Crystal & Symmetry & Case & experimental value & Theory & Result \\
\hline
LuTaTc₂ & P4/mmm & - & - & DFT-r2SCAN & magnetization M 0.00 Bohr magnetons per atom \\
Tb₃Ga₂ & I4/mcm & - & - & DFT-r2SCAN & mass density 8.12 g/cm³; decomposition energy (negative if stable) -17 meV atom⁻¹; density of states at the Fermi level 0.45 per eV per atom \\
Ta₂CN & P6₃/mmc & - & - & DFT-r2SCAN & modulus of elasticity in shear 205 GPa; modulus of elasticity in tension 512 GPa \\
Mg₂ZrCd & R-3 & - & - & r2SCAN+rVV10 & maximum atomic magnetic moment μ_max 0.97 Bohr magnetons; magnetization 0.03 T; absolute DOS spin polarization at E_F 54 %; magnetic energy difference ΔE = E_other − E_FM (lowest-energy other order) -22 meV per magnetic atom \\
CdPd₃S₄ & Pm-3n & - & - & DFT-r2SCAN & mass density 6.37 g/cm³; E_coh 3.58 eV/atom; density of states at the Fermi level 0.07 per eV per atom \\
LaGd2Pt2 & R-3 & - & - & DFT-r2SCAN & maximum atomic magnetic moment μ_max 7.18 Bohr magnetons; magnetization 0.00 T; absolute DOS spin polarization at E_F 0.0 %; magnetic energy difference ΔE = E_other − E_FM (lowest-energy other order) -13 meV per magnetic atom \\
CsCl-type HfPt & - & - & HfPt (Cmcm): formation enthalpy -226 kJ/mol (experimental value quoted from Gachon et al.) & DFT-PBE & formation energy per atom -0.95 eV/atom \\
MgCl₂·H₂O & Pnma & - & - & r2SCAN+rVV10 & magnetization M 0.00 Bohr magnetons per atom \\
Ti₈Mo₃Rh₅ & Pm-3m & - & - & DFT-r2SCAN & N(E_F) divided by the mean N(E) on the emptier side 0.29; average electronic DOS on the emptier side of E_F 0.95 per eV per atom \\
lanthanum tungsten nitride & R-3c & no spin & - & DFT-r2SCAN & modulus of elasticity in shear 76 GPa; modulus of elasticity in tension 206 GPa \\
skutterudite LaRu₄Sb₁₂ & - & - & - & DFT-r2SCAN & mass density 8.18 g/cm³; decomposition energy (negative if stable) -28 meV atom⁻¹; E_coh 3.92 eV/atom; density of states at the Fermi level 0.49 per eV per atom \\
BaTh(PO₄)₂ & C2/c & - & - & r2SCAN+rVV10 & modulus of elasticity in shear 28 GPa; modulus of elasticity in tension 75 GPa \\